DFT results

Compound, Symmetry, System, Functional, Remark, Result, experiment
In7AlP4As4, Pm, -, DFT (r2SCAN), -, computed widest band gap in the vicinity of the Fermi level 0.694 eV; computed HOMO-LUMO gap 0.694 eV, -
tetradymite-type Sb2SeTe2, R-3m, "S substituting for Se, 1 in 13", M06, -, computed widest band gap in the vicinity of the Fermi level 1.213 eV; computed HOMO-LUMO gap 1.213 eV, "undoped Sb2SeTe2 (R-3m): band gap 0.34 eV (296 K, optical transmission)"
Y2ScInN4, Pmm2, "substitutional P on the N site (next to 3 In, 2 Sc and 1 Y), 1-in-16 replacement", hybrid DFT (HSE06), -, computed widest band gap in the vicinity of the Fermi level 1.260 eV; computed HOMO-LUMO gap 1.260 eV, -
Cd2HgS3, P63mc, -, HLE17, -, computed widest band gap in the vicinity of the Fermi level 1.393 eV; computed HOMO-LUMO gap 1.393 eV, -
Pb2SnSe2Te, P-3m1, -, r2SCAN+rVV10, -, computed widest band gap in the vicinity of the Fermi level 0.338 eV; computed HOMO-LUMO gap 0.338 eV, -
ZnGa6SnN8, Pm, "neutral Zn-on-Ga antisite (site 5 of 6), 32-atom cell", DFT (r2SCAN), -, computed widest band gap in the vicinity of the Fermi level 1.462 eV; computed HOMO-LUMO gap 0.000 eV, -
LiSr4B3N6, Im-3m, "neutral Sr-site vacancy, supercell size: 28 atoms", hybrid DFT (HSE06), -, computed widest band gap in the vicinity of the Fermi level 2.866 eV; computed HOMO-LUMO gap 0.000 eV; net spin magnetisation per cell 2 μ_B; max. atomic spin moment m_s 0.118 μ_B, -
AsS2, P21, -, SCAN+rVV10, -, computed widest band gap in the vicinity of the Fermi level 1.439 eV; computed HOMO-LUMO gap 1.439 eV, -
RbLiZnO2, I-4m2, "Na substituting for Li, 1 in 5", r2SCAN+rVV10, -, computed widest band gap in the vicinity of the Fermi level 2.651 eV; computed HOMO-LUMO gap 2.651 eV, -
In3AlP2Sb2, Fmm2, "neutral Sb-site vacancy, supercell size: 32 atoms", revPBE0, -, computed widest band gap in the vicinity of the Fermi level 0.918 eV; computed HOMO-LUMO gap 0.918 eV; net spin magnetisation per cell 1 μ_B; max. atomic spin moment m_s 0.181 μ_B, -
Ga5Al3N7P, Cm, -, hybrid DFT (HSE06), -, computed widest band gap in the vicinity of the Fermi level 0.925 eV; computed HOMO-LUMO gap 0.925 eV, -
Sr2ScBiO6, R-3, "substitutional Lu on the Sr site, 1-in-8 replacement", hybrid DFT (HSE06), doubtful, computed widest band gap in the vicinity of the Fermi level 2.315 eV, -